Crystal & Space group & System & Theory & Remark & Result & experiment \\
\hline
MnFe$_4$Ni$_5$ & P4/m & (110) facet, 11.7 Å film & HSE06 hybrid DFT & - & electronic density of states near the Fermi level (within about 0.2 eV) 0.311 states/eV per atom; spin polarization P close to the Fermi level -28.55 %; highest spin moment of any atom 3.939 μB & - \\
AgAl$_3$ & P4/nmm & (110) facet, 10.2 Å film & HSE06 hybrid DFT & - & work function 4.43 eV & - \\
In2S3 & Cmc21 & - & r²SCAN+D3(BJ) & - & volume per atom 23.8 A^3/atom & In2S3 (R-3c): volume = 21.83 Å³/atom (diffraction) \\
K$_2$IrO$_4$ & C2/m & (001) facet, 17.4 Å film & BEEF-vdW & doubtful: the run may have ended in a false, metastable or unconverged electronic or spin state & electronic density of states near the Fermi level (within about 0.2 eV) 0.954 states/eV per atom; spin polarization P close to the Fermi level 30.66 %; highest spin moment of any atom 0.140 μB & - \\